Simulation summary

CuAg<sub>3</sub>Mo<sub>2</sub>Te<sub>8</sub> (space group F222), +2% biaxial strain in the (010) plane
functional: GW (G0W0@r2SCAN)
calculated E<sub>g</sub> (direct): 1.032 eV

RbPbBr3 (space group R-3c)
functional: r2SCAN+SOC
calculated E<sub>g</sub> (direct): 1.359 eV

Co<sub>3</sub>BSn (space group Pm-3m), +2.25% shear strain between [001] and [110]
functional: LAK
D(E) averaged from about 0.2 eV below to about 0.2 eV above E<sub>F</sub>: 0.745 states/eV per atom
energy difference ΔE with respect to the unstrained lattice: 1.097 meV/atom
τ<sub>shear</sub>: 1.380 GPa

Sc<sub>6</sub>AlGaO (space group P4/nmm)
functional: optB88-vdW
remark: doubtful: it includes the strain energy of another functional's geometry
ΔE vs. F-43m order: -0.160 meV/atom

C<sub>8</sub>H<sub>14</sub>O<sub>4</sub> (space group P1), -1% biaxial strain in the (010) plane
functional: r2SCAN+D3(BJ)
calculated E<sub>g</sub> (direct): 5.729 eV

Zr<sub>3</sub>VN (space group C2/m)
functional: PBEsol+DMFT
largest long-lived d-shell local moment in the paramagnetic state: 0.314 μ_B
largest instantaneous d-electron local moment: 1.878 μ_B
quasiparticle mass renormalization: 1.149

Ni2PdIn2 (space group P3m1)
functional: PBEsol
softest optical mode frequency at q = 0 (negative if unstable): 68.04 cm⁻¹

Ca2SnSe4 (space group Cmmm)
functional: r2SCAN
a-axis lattice constant: 8.485 Å
length of lattice vector b: 11.81 Å
c: 4.024 Å
density ρ: 4.239 g/cm³
avg. NN distance r<sub>NN</sub>: 2.802 Å

Ba<sub>3</sub>SrTi<sub>4</sub>O<sub>10</sub> (space group I4/mmm)
functional: PBEsol
incompressibility: 134 GPa

Ga<sub>2</sub>Al<sub>4</sub>P<sub>3</sub>Sb<sub>3</sub> (space group P-4m2), P-4m2 order with 44% unlike pairs
functional: PET-MAD-S 1.6 (machine-learned potential)
E − E(P-4m2 order, 22% unlike pairs): 0.047 meV/atom

AuCu<sub>2</sub>GeTe<sub>4</sub> (space group I-42m), +3% biaxial strain in the (001) plane
functional: HSE06
D(E) averaged from about 0.2 eV below to about 0.2 eV above E<sub>F</sub>: 0.463 states/eV per atom

C<sub>8</sub>H<sub>4</sub>N<sub>2</sub> (space group P2<sub>1</sub>/c)
functional: r2SCAN
remark: doubtful
harmonic average of the effective mass of holes over crystal directions: 2.285 m₀

UCoGa (space group P-62m), +2.4% biaxial strain in the (0001) plane
functional: r2SCAN
remark: doubtful
net spin moment: 0.5 μB per atom
experiment: unstrained UCoGa (P-62m): saturation moment per atom 0.2167 μB (spontaneous magnetization)

TiAl<sub>7</sub> (space group Fm-3m)
functional: HSE06
remark: doubtful
arithmetic mean of the Voigt and Reuss shear moduli: 31.97 GPa
modulus of elasticity (Hill average): 86.46 GPa
elastic constant C<sub>44</sub>: 33.13 GPa
Poisson's ratio from the Hill-averaged bulk and shear moduli: 0.352
longitudinal wave speed c<sub>L</sub> in a polycrystal: 6.761 km/s
transverse sound velocity v<sub>t</sub> of the polycrystalline aggregate: 3.229 km/s

ZnTe (space group R-3m)
functional: r2SCAN+D3(BJ)
harmonic average of the effective mass of holes over crystal directions: 0.347 m₀
arithmetic mean of the Voigt and Reuss shear moduli: 15.77 GPa
modulus of elasticity (Hill average): 39.36 GPa
elastic constant C<sub>11</sub>: 82.79 GPa
elastic constant C<sub>12</sub>: 24.46 GPa
experiment: ZnTe (F-43m): hole mass 0.6 m_e (300 K), shear modulus 23.5 GPa, Young's modulus 61 GPa (literature aggregate value)

B20 MnGe, spins up-up-down-down
functional: AM05
remark: doubtful: it includes the strain energy of another functional's geometry
energy relative to the ferromagnetically initialized state: 49.66 meV per Mn atom

Ti<sub>3</sub>Pt (space group Cmcm)
functional: PBEsol
softest optical mode frequency at q = 0 (negative if unstable): 63.87 cm⁻¹

FePdSe4 (space group C2/m), spins up-up-down
functional: LDA
net spin moment: 0.1 μB per atom

Pb<sub>2</sub>GeMgTe<sub>4</sub> (space group Cmmm), at 6 GPa
functional: HSE06
calculated VBM–CBM gap: 0.0 eV

TaRu (space group Imma)
functional: r2SCAN
mean atomic volume: 16 Å3/atom
experiment: TaRu (P4/mmm): volume 15.37 Å³/atom (diffraction)

HgSbP (space group R3m)
functional: RPA@r2SCAN
remark: doubtful: it includes the strain energy of another functional's geometry
E<sub>f</sub>: 0.2 eV/atom

C<sub>10</sub>H<sub>8</sub>N<sub>2</sub>Te<sub>2</sub> (space group P2<sub>1</sub>/c)
functional: rVV10
mean atomic volume: 12 Å3/atom

MgCdSc3Ag (space group I4/mmm), +1% biaxial strain in the (110) plane
functional: r2SCAN+SOC
D(E) averaged from about 0.4 eV below to about 0.4 eV above E<sub>F</sub>: 0.876 states/eV per atom

Y2Se3 (space group P-3m1), +0.75% shear strain between [1-100] and [0001]
functional: QSGW
calculated VBM–CBM gap: 2.2 eV